## BaSrHf2O6 (P4/mmm), -0.75% biaxial strain in the (001) plane
PBEsol results
length of lattice vector a: 4.090 Å
c lattice constant: 8.269 Å
calculated density: 8.139 g/cc
average nearest-neighbour interatomic distance: 2.217 Å
minimum distance from Ba to its nearest neighbors: 2.892 Å
maximum distance from Ba to its first-shell neighbors: 2.943 Å

## Al1 Cd1 Si2 Sr1 (#156)
PBE results
length of lattice vector a: 4.308 Å
c lattice constant: 7.564 Å
calculated density: 3.869 g/cc
average nearest-neighbour interatomic distance: 2.730 Å

## ordered In0.5Ga0.5P (#156), +3% (0001) biaxial strain
PBE results
length of lattice vector a: 4.163 Å
c lattice constant: 13.19 Å
calculated density: 4.134 g/cc
average nearest-neighbour interatomic distance: 2.476 Å
minimum distance from In to its nearest neighbors: 2.564 Å
maximum distance from In to its first-shell neighbors: 2.588 Å

## F1 Ni1 O3 Se1 (#14)
PBE+U results
length of lattice vector a: 4.869 Å
b lattice parameter: 5.328 Å
c lattice constant: 12.61 Å
β (conventional cell): 108.8 deg

## ordered WSe1.25Te0.75 (#8)
PBE+D3(BJ) results
length of lattice vector a: 27.04 Å
b lattice parameter: 3.360 Å
c lattice constant: 5.814 Å
calculated density: 9.741 g/cc
average nearest-neighbour interatomic distance: 2.585 Å
β (conventional cell): 102.4 deg

## Re1 S1 Te1 (#216)
PBE results
length of lattice vector a: 10.16 Å
calculated density: 8.757 g/cc
average nearest-neighbour interatomic distance: 2.505 Å
minimum distance from Te to its nearest neighbors: 2.823 Å
maximum distance from Te to its first-shell neighbors: 2.823 Å
measured: a = 10.057 Å (diffraction)

## Al1 Zn1 (#8), -0.5% (001) biaxial strain
PBE results
length of lattice vector a: 9.329 Å
b lattice parameter: 2.819 Å
c lattice constant: 7.953 Å
calculated density: 4.843 g/cc
average nearest-neighbour interatomic distance: 2.798 Å
minimum distance from Zn to its nearest neighbors: 2.781 Å

## Eu2 Ni1 P3 (#62)
PBE+U results
length of lattice vector a: 7.599 Å
b lattice parameter: 4.178 Å
c lattice constant: 16.14 Å

## CuPt-ordered Ga0.5Al0.5As (#160), +2.4% (0001) biaxial strain
PBE results
length of lattice vector a: 4.158 Å
c lattice constant: 19.67 Å
calculated density: 4.170 g/cc
average nearest-neighbour interatomic distance: 2.490 Å
minimum distance from Ga to its nearest neighbors: 2.497 Å
maximum distance from Ga to its first-shell neighbors: 2.532 Å

## Hf1 O6 Pb2 Ti1 (#87), -1.5% (001) biaxial strain
PBE results
length of lattice vector a: 5.628 Å
c lattice constant: 8.272 Å
calculated density: 9.339 g/cc
average nearest-neighbour interatomic distance: 2.122 Å
minimum distance from Ti to its nearest neighbors: 1.959 Å
maximum distance from Ti to its first-shell neighbors: 2.023 Å

## As2 Ga5 P2 Sb1 (#8)
PBEsol results
length of lattice vector a: 13.27 Å
b lattice parameter: 4.002 Å
c lattice constant: 9.790 Å
calculated density: 5.009 g/cc
average nearest-neighbour interatomic distance: 2.401 Å
β (conventional cell): 119.5 deg

## theta-Ni2Si (#194)
PBEsol results
length of lattice vector a: 3.869 Å
c lattice constant: 4.914 Å
calculated density: 7.582 g/cc
average nearest-neighbour interatomic distance: 2.308 Å
minimum distance from Si to its nearest neighbors: 2.234 Å
maximum distance from Si to its first-shell neighbors: 2.549 Å
measured: a = 3.797, c = 4.898 Å (NiAs type), density 7.88 g/cm³ (θ, hexagonal, X-ray)

## Ga3 Hf3 Ti2 (#193), -1.6% (0001) biaxial strain
PBEsol results
length of lattice vector a: 7.659 Å
c lattice constant: 5.434 Å
calculated density: 10.11 g/cc
average nearest-neighbour interatomic distance: 2.687 Å
minimum distance from Hf to its nearest neighbors: 2.682 Å
maximum distance from Hf to its first-shell neighbors: 3.283 Å

## MnP-type PtSi, -1.5% (010) biaxial strain
r2SCAN results
length of lattice vector a: 5.527 Å
b lattice parameter: 3.674 Å
c lattice constant: 5.869 Å
calculated density: 12.44 g/cc
average nearest-neighbour interatomic distance: 2.407 Å
minimum distance from Pt to its nearest neighbors: 2.407 Å
measured: PtSi (Pnma): a = 5.61, b = 3.6, c = 5.95 Å (powder, X-ray diffraction, on the paper's own axes); unstrained PtSi (Pnma): density 12.4 g/cm³ (300 K)

## NiAs-type PtSb (#194), -2% (11-20) biaxial strain
PBE results
length of lattice vector a: 4.189 Å
c lattice constant: 5.426 Å
calculated density: 12.49 g/cc
average nearest-neighbour interatomic distance: 2.747 Å
minimum distance from Sb to its nearest neighbors: 2.780 Å
maximum distance from Sb to its first-shell neighbors: 2.805 Å
measured: unstrained PtSb (NiAs type, P63/mmc): a = 4.138, c = 5.471 Å

## Ag2 O2 Pd1 (#71), +2.4% (001) biaxial strain
PBE results
length of lattice vector a: 3.118 Å
b lattice parameter: 4.675 Å
c lattice constant: 9.927 Å
calculated density: 8.129 g/cc
average nearest-neighbour interatomic distance: 2.177 Å
minimum distance from Pd to its nearest neighbors: 2.070 Å
measured: Ag2 O2 Pd1 (Immm): a = 3.008 Å (X-ray powder diffraction, on the paper's own axes)

## Mo1 O8 V3 (#8), at 12 gigapascals
r2SCAN results
length of lattice vector a: 12.15 Å
b lattice parameter: 3.653 Å
c lattice constant: 6.243 Å
calculated density: 4.831 g/cc
average nearest-neighbour interatomic distance: 1.788 Å
minimum distance from Mo to its nearest neighbors: 1.895 Å

## BaHfGe2Cl (Cc), +2.4% uniaxial strain along [100]
r2SCAN results
length of lattice vector a: 16.80 Å
b lattice parameter: 5.365 Å
c lattice constant: 6.117 Å
calculated density: 6.131 g/cc
average nearest-neighbour interatomic distance: 2.710 Å
minimum distance from Cl to its nearest neighbors: 2.642 Å

## Au2 P2 Pb1 (#63), +0.75% (010) biaxial strain
PBE results
length of lattice vector a: 3.342 Å
b lattice parameter: 11.49 Å
c lattice constant: 11.42 Å
calculated density: 10.05 g/cc
average nearest-neighbour interatomic distance: 2.430 Å
minimum distance from P to its nearest neighbors: 2.245 Å
measured: Au2 P2 Pb1 (Cmcm): a = 3.236, b = 11.371, c = 11.218 Å (X-ray diffraction, on the paper's own axes)

## Cd1 Cu1 In1 O3 (#156)
r2SCAN results
length of lattice vector a: 3.304 Å
c lattice constant: 7.830 Å
calculated density: 7.598 g/cc
average nearest-neighbour interatomic distance: 2.202 Å

## Si4 Ti1 V1 (#38), -1.5% uniaxial deformation along [001]
PBE results
length of lattice vector a: 3.585 Å
b lattice parameter: 3.503 Å
c lattice constant: 13.06 Å
calculated density: 4.274 g/cc
average nearest-neighbour interatomic distance: 2.492 Å
minimum distance from Si to its nearest neighbors: 2.403 Å

## C1 Cr1 Fe1 N1 (#156), -0.8% (0001) biaxial strain
PBE results
length of lattice vector a: 3.287 Å
calculated density: 5.807 g/cc
average nearest-neighbour interatomic distance: 1.899 Å
minimum distance from N to its nearest neighbors: 1.899 Å

## corundum-type Mg4Ta2O9, +2.4% (11-20) biaxial strain
r2SCAN results
length of lattice vector a: 5.223 Å
c lattice constant: 14.36 Å
calculated density: 6.026 g/cc
average nearest-neighbour interatomic distance: 1.970 Å
minimum distance from Ta to its nearest neighbors: 1.903 Å
maximum distance from Ta to its first-shell neighbors: 2.152 Å
measured: unstrained Mg4Ta2O9 (P-3c1): a = 5.161, c = 14.043 Å

## K1 La1 O6 Ru2 (#123)
PBEsol results
length of lattice vector a: 3.950 Å
c lattice constant: 7.640 Å
calculated density: 6.635 g/cc
average nearest-neighbour interatomic distance: 2.091 Å
minimum distance from K to its nearest neighbors: 2.793 Å
maximum distance from K to its first-shell neighbors: 2.906 Å